First-principles data

* tetragonal BaTiO3 (P4mm): r²SCAN+D4 volume per atom 13 Å³ per atom [experiment: volume 12.81 Å³/atom (298 K, diffraction)]
* 2H-WSe2: revPBE+D3 highest Γ-point phonon frequency including LO-TO splitting 311 cm⁻¹
* Re2P (Pnma): optB86b-vdW volume per atom 14 Å³ per atom [experiment: volume 13.62 Å³/atom (diffraction)]
* zircon-type YVO4: r²SCAN electronic dielectric constant 3.95
* KTaO3 (Pm-3m): r²SCANh computed bandgap 3.4 eV [experiment: band gap 3.6 eV (powder, diffuse reflectance absorption spectroscopy)]
* jeppeite (K2Ti6O13) (C2/m), on the r2SCAN structure: HSE06 computed bandgap 4.5 eV [experiment: band gap 3.5 eV (powder)]
* cubic Hf3N4 (I-43d): PBE0 orientation-averaged shear modulus G 131 GPa, orientation-averaged Young's modulus 329 GPa, ν_iso 0.258, elastic stiffness c11 425 GPa, elastic stiffness c12 129 GPa, elastic stiffness c13 129 GPa
* orthorhombic BeSiN2 (Pna21): r²SCANh computed bandgap 6.5 eV
* Tl3AsS4 (Pnma): PBE0 computed direct gap Eg^dir 3.38 eV [experiment: band gap 1.8 eV]
* brownmillerite Ca2Fe2O5: PBE+U bulk modulus 122 GPa
* CaV2O6 (C2/m): HSEsol E_f -2.7 eV atom⁻¹ [experiment: formation enthalpy -2329 kJ/mol, or -2.682 eV/atom (298 K, Kubaschewski's thermochemical tables)]
* ζ-Fe2N-type V2C: revTPSS E_f -0.5 eV atom⁻¹ [experiment: V2C (phase not stated): formation enthalpy -147.28 kJ/mol (298 K)]
* C1b MnNiSb: BLYP E_f -0.1 eV atom⁻¹
* RhPb (P6/mmm): PBE volume per atom 22 Å³ per atom [experiment: volume 20.61 Å³/atom (diffraction)]
* SrHI3O9 (P21/c): vdW-DF-cx lattice parameter a 7.007 Å, unit-cell parameter b 15.892 Å, c lattice constant 7.278 Å, β 93.50 °
* Fe2(SeO3)3 (P63/m): LAK E_f -1.2 eV atom⁻¹ [experiment: Fe2(SeO3)3 (phase not stated): formation enthalpy -1706.2 kJ/mol (298 K)]
* tetragonal BaWO4: r²SCAN+D4 highest Γ-point phonon frequency including LO-TO splitting 940 cm⁻¹
* LuFe2O4 (R-3m): r²SCANh computed bandgap 1.2 eV [experiment: band gap 0.5 eV (optical spectroscopy)]
* alpha-Sm (R-3m): revTPSS (remark: 4f moments left out) magnetic moment 0.0 Bohr magnetons per atom
* Bi2ZnB2O7 (Pba2): PBE0 static εr 21 [experiment: static permittivity 18.5 (orthorhombic, single crystal, 298 K, component eps22, constant stress)]
* Hf2SnC MAX phase: r²SCAN+rVV10, corrected for spin-orbit coupling E_f -0.9 eV atom⁻¹
* BN (F-43m): revPBE lattice parameter a 3.639 Å [experiment: a = 3.615 Å (cubic (fcc))]
* Ba3Dy2P4S16 (Pbcn), based on the r2SCAN crystal structure: r²SCAN0 (remark: 4f levels left out) computed bandgap 4.3 eV
* LiYF4 (I41/a): RPBE highest Γ-point phonon frequency including LO-TO splitting 526 cm⁻¹
* LuIr2 (Fd-3m): vdW-DF3-opt2 lattice parameter a 7.468 Å [experiment: a = 7.443 Å (C15)]
* Mn3O4 (I41/amd): LDA (remark: the same as without the splitting, since it is a metal in LDA) highest Γ-point phonon frequency including LO-TO splitting 630 cm⁻¹
* CuAl2-type Fe2B: HSEsol volume per atom 9 Å³ per atom [experiment: volume 9.24 Å³/atom (diffraction)]
* HgF2 (Fm-3m): rVV10 volume per atom 15 Å³ per atom [experiment: volume 14.17 Å³/atom (diffraction)]
* B1 PrAs: PBE E_f -1.5 eV atom⁻¹ [experiment: formation enthalpy -73.4 kcal/mol (NaCl structure)]
* ferroelectric LiTaO3 (R3c), on the r2SCAN structure: an optimally tuned hybrid with spin-orbit coupling computed bandgap 5.9 eV [experiment: band gap 4.5 eV (UV absorption edge)]
* ceria (CeO2) (Fm-3m): LDA highest Γ-point phonon frequency including LO-TO splitting 545 cm⁻¹, longitudinal optical phonon frequency at the Γ point 545 cm⁻¹ [experiment: zone-centre LO phonon 585 cm⁻¹ (F1u mode)]
* BaMn2As2 (I4/mmm): LDA longitudinal sound speed cl 4.57 km s⁻¹, shear sound velocity 2.45 km s⁻¹, ΘD 302 K [experiment: Debye temperature 246 K (tetragonal ThCr2Si2-type, calorimetric, low-temperature heat capacity)]